Calculated properties

| Crystal | Space group | System | expt. | Functional | Result |
|---|---|---|---|---|---|
| SrLaPt2P2 | P-3m1 | - | - | DFT (r2SCAN) | lattice constant a 4.173 Å; lattice constant c 8.597 Å; density 8.691 g/cm³; mean distance to the nearest neighbour 2.680 Å |
| MgZnS2 | P3m1 | +1% uniaxial strain along [1-100] | - | DFT (r2SCAN) | lattice constant a 3.936 Å; lattice constant c 6.369 Å; density 3.011 g/cm³; mean distance to the nearest neighbour 2.366 Å; shortest distance from S to its first shell of neighbours 2.337 Å; longest distance from S to its first shell of neighbours 2.462 Å |
| Na3TeF | Pm-3m | +1.2% uniaxial strain along [111] | unstrained Na3TeF (Pm-3m): a = 4.703 Å (powder, X-ray diffraction) | DFT (r2SCAN) | lattice constant a 4.679 Å; density 3.496 g/cm³; mean distance to the nearest neighbour 2.530 Å; shortest distance from F to its first shell of neighbours 2.339 Å; longest distance from F to its first shell of neighbours 2.339 Å; mean transverse strain -0.250 % |
| HfZr2N | C2 | -0.5% uniaxial strain along [100] | - | DFT (r2SCAN) | lattice constant a 5.581 Å; lattice constant b 9.810 Å; lattice constant c 5.250 Å; density 8.665 g/cm³; mean distance to the nearest neighbour 2.247 Å; shortest distance from Hf to its first shell of neighbours 2.232 Å |
| Ga1 Ge1 Ru4 Zn2 | P4/mmm | - | - | DFT (r2SCAN) | lattice constant a 4.229 Å; lattice constant c 5.986 Å; density 10.51 g/cm³; mean distance to the nearest neighbour 2.583 Å |
| Al2 As3 In5 P4 | R3m | - | - | hybrid DFT (HSE06) | lattice constant a 4.146 Å; lattice constant c 71.24 Å; density 4.588 g/cm³; mean distance to the nearest neighbour 2.505 Å; shortest distance from As to its first shell of neighbours 2.448 Å; longest distance from As to its first shell of neighbours 2.643 Å |
| Hg1 Se1 Te1 Zn1 | P3m1 | -1.5% biaxial strain in the (001) plane | - | DFT (r2SCAN) | lattice constant a 4.257 Å; lattice constant c 14.46 Å; density 6.915 g/cm³; mean distance to the nearest neighbour 2.578 Å; shortest distance from Se to its first shell of neighbours 2.448 Å; longest distance from Se to its first shell of neighbours 2.668 Å |
| tetragonal tungsten trioxide | P4/ncc | - | a = 5.288, c = 7.863 Å (diffraction); WO3 (P21/c): density = 7.27 g/cm³ | DFT (r2SCAN) | lattice constant a 5.221 Å; lattice constant c 7.947 Å; density 7.110 g/cm³; mean distance to the nearest neighbour 1.818 Å; longest distance from O to its first shell of neighbours 1.896 Å |
| wurtzite gallium arsenide | P6_3mc | +1.5% biaxial strain in the (11-20) plane | unstrained GaAs (P63mc): a = 3.989, c = 6.564 Å (powder); unstrained GaAs (zincblende, F-43m): density = 5.316 g/cm³ (300 K) | hybrid DFT (HSE06) | lattice constant a 4.045 Å; lattice constant c 6.698 Å; density 5.119 g/cm³; mean distance to the nearest neighbour 2.468 Å; shortest distance from As to its first shell of neighbours 2.468 Å; longest distance from As to its first shell of neighbours 2.498 Å |
| In4 S2 Se3 | C2/m | - | - | DFT (r2SCAN) | lattice constant a 13.39 Å; lattice constant b 3.954 Å; lattice constant c 9.832 Å; density 5.654 g/cm³; mean distance to the nearest neighbour 2.717 Å; β of the conventional cell 121.0 ° |
| Al1 B1 Ga1 P3 | P3m1 | +1.5% biaxial strain in the (0001) plane | - | DFT (r2SCAN) | lattice constant a 3.701 Å; lattice constant c 9.042 Å; density 3.103 g/cm³; mean distance to the nearest neighbour 2.183 Å; shortest distance from P to its first shell of neighbours 1.972 Å; longest distance from P to its first shell of neighbours 2.348 Å |
| Cd1 Hg2 Mg1 Te4 | Cm | - | - | DFT (r2SCAN) | lattice constant a 15.30 Å; lattice constant b 4.638 Å; lattice constant c 8.016 Å; density 6.218 g/cm³; mean distance to the nearest neighbour 2.821 Å; β of the conventional cell 100.1 ° |
| Ga1 In3 Se4 | R3m | +1.6% uniaxial strain along [11-20] | - | r²SCAN+D3(BJ) | lattice constant a 3.954 Å; lattice constant c 49.94 Å; density 5.325 g/cm³; mean distance to the nearest neighbour 2.598 Å; shortest distance from Ga to its first shell of neighbours 2.515 Å; longest distance from Ga to its first shell of neighbours 2.616 Å |
| Pt1 Te2 Ti6 | P-62m | - | - | DFT (r2SCAN) | lattice constant a 7.251 Å; lattice constant c 3.573 Å; density 7.528 g/cm³; mean distance to the nearest neighbour 2.691 Å |
| Mg1 S1 Se3 Zn3 | Pmm2 | - | - | DFT (r2SCAN) | lattice constant a 3.999 Å; lattice constant b 8.040 Å; lattice constant c 5.653 Å; density 4.471 g/cm³; mean distance to the nearest neighbour 2.419 Å; mean distance from Se to its 4 nearest neighbours 2.484 Å |
| Cd3ZnS4 | P-43m | at 3 GPa | - | DFT (r2SCAN) | lattice constant a 5.677 Å; density 4.819 g/cm³; mean distance to the nearest neighbour 2.390 Å; shortest distance from Zn to its first shell of neighbours 2.320 Å; longest distance from Zn to its first shell of neighbours 2.320 Å; change in volume -4.100 % |
| Ir5 Mn1 | P2/m | - | - | DFT (r2SCAN) | lattice constant a 3.824 Å; lattice constant b 3.824 Å; lattice constant c 6.065 Å; density 20.05 g/cm³; mean distance to the nearest neighbour 2.703 Å; mean distance from Mn to its 12 nearest neighbours 2.707 Å |
| Al4 C1 N2 O1 | I-42m | at 9 GPa | - | DFT (r2SCAN) | lattice constant a 4.321 Å; lattice constant c 8.838 Å; density 3.300 g/cm³; mean distance to the nearest neighbour 1.879 Å; shortest distance from O to its first shell of neighbours 1.923 Å; longest distance from O to its first shell of neighbours 1.923 Å |
| Mn1 Pt5 | P2/m | - | - | DFT (r2SCAN) | lattice constant a 3.893 Å; lattice constant b 3.907 Å; lattice constant c 6.268 Å; density 18.88 g/cm³; mean distance to the nearest neighbour 2.739 Å; mean distance from Mn to its 12 nearest neighbours 2.760 Å |
| In2Al3PAs4 | I-4m2 | - | - | DFT (r2SCAN) | lattice constant a 4.101 Å; lattice constant c 29.04 Å; density 4.360 g/cm³; mean distance to the nearest neighbour 2.481 Å; shortest distance from In to its first shell of neighbours 2.611 Å; longest distance from In to its first shell of neighbours 2.613 Å |
| Rh3P2 | P-4m2 | - | - | DFT (r2SCAN) | lattice constant a 3.342 Å; lattice constant c 6.213 Å; density 8.871 g/cm³; mean distance to the nearest neighbour 2.318 Å; mean distance from P to its 7 nearest neighbours 2.401 Å |
| Ru3Co2Al5 | P4/mmm | - | - | DFT (r2SCAN) | lattice constant a 2.929 Å; lattice constant c 14.62 Å; density 7.361 g/cm³; mean distance to the nearest neighbour 2.526 Å |
| rutile tin dioxide | - | +0.8% uniaxial strain along [110] | unstrained SnO2 (P42/mnm): a = 4.737, c = 3.186 Å (powder, Guinier X-ray diffraction); unstrained SnO2 (cassiterite, P42/mnm): density = 6.99 g/cm³ (pure material) | hybrid DFT (HSE06) | lattice constant a 4.777 Å; lattice constant c 3.179 Å; density 6.901 g/cm³; mean distance to the nearest neighbour 2.059 Å; shortest distance from O to its first shell of neighbours 2.056 Å; longest distance from O to its first shell of neighbours 2.075 Å |
| MoSi2-type Au2Al | - | -1% biaxial strain in the (001) plane | - | DFT (r2SCAN) | lattice constant a 3.311 Å; lattice constant c 8.899 Å; density 14.33 g/cm³; mean distance to the nearest neighbour 2.718 Å; shortest distance from Al to its first shell of neighbours 2.718 Å; longest distance from Al to its first shell of neighbours 3.311 Å |